First-principles data

Task: estimate the HSEsol result for hexagonal Na3Sb in P63/mmc.
Answer: mean atomic volume 28.6 Å³ per atom
When Na3Sb (P63/mmc) is measured, the volume is 29.48 Å³/atom (diffraction).

Q: What does r²SCAN-L give for β-SrCN2 in R-3m?
A: The mean atomic volume is 17.1 Å³ per atom.
Measurements on it find a volume of 17.12 Å³/atom (293 K, diffraction).